Simulation summary

crystal; symmetry; method; remark; result; experiment
tetragonal Ba₂ScAgO₄; P4/mmm; DFT-r2SCAN; -; formation energy -2.8 eV per atom; -
monoclinic copper diphosphide (CuP₂); P2₁/c; DFT-r2SCAN; without LO-TO splitting; highest zone-center phonon 491 cm⁻¹; CuP2 (monoclinic, P21/c): highest zone-centre phonon = 496 cm⁻¹ (film, 300 K, Raman)